- PtKSb (space group P6_3/mmc, hexagonal): r2SCAN formation energy per atom -0.47 eV per atom
- Mn2BiLaO6 (space group R3, rhombohedral): PBE density 7.46 g cm⁻³, energy above the convex hull of competing phases 68 meV/atom, cohesive energy 5.33 eV per atom, density of states at the Fermi level 0.12 per eV per atom
- FeNiNaF6 (space group R3, rhombohedral): r2SCAN+U formation energy per atom -2.61 eV per atom
- FeLiF3 (space group P-1, triclinic): PBE density 3.58 g cm⁻³, cohesive energy 4.32 eV per atom
- AlInS3 (space group R-3, rhombohedral): r2SCANh magnetic moment 0.00 Bohr magnetons per atom
- Co2PbBaO6 (space group P312, trigonal): r2SCAN+U calculated band gap 2.66 eV
- Pd2CaP2 (space group I4/mmm, tetragonal): r2SCAN bulk modulus K 122 GPa
- MnMg2O4 (space group Imma, orthorhombic): r2SCAN formation energy per atom -2.59 eV per atom
- In2RhNi (space group Fm-3m, cubic): r2SCAN formation energy per atom -0.28 eV per atom
- BZO (space group P6_3/mmc, hexagonal): r2SCAN formation energy per atom -3.53 eV per atom; vs experiment: BaZrO3 (Pm-3m): formation enthalpy -1780 kJ/mol (298 K, Barin's thermochemical tables)
- Hf2CdBaSe6 (space group P-31m, trigonal): HSE06 calculated band gap 2.04 eV
- MoVLiO6 (space group Cm, monoclinic): r2SCAN+U calculated smallest direct band-gap energy Eg,dir 3.19 eV
- WICl2 (space group Cmcm): r2SCAN+U+rVV10 maximum atomic magnetic moment μ_max 1.86 μ_B, magnetization 0.00 T
- Al2Rh2V (space group P4mm, tetragonal): r2SCAN maximum atomic magnetic moment μ_max 1.57 μ_B, magnetization 0.00 T, absolute DOS spin polarization at EF 0.0 %
- sodium hydroxide (space group Cm, monoclinic): r2SCAN+rVV10 atomic volume 9.6 Å3/atom; vs experiment: NaOH (P21/m): volume 10.98 Å³/atom (diffraction)
- Hf4SrO9 (space group I-4, tetragonal): evGW0 from PBE Eg^dir (evGW₀) 6.26 eV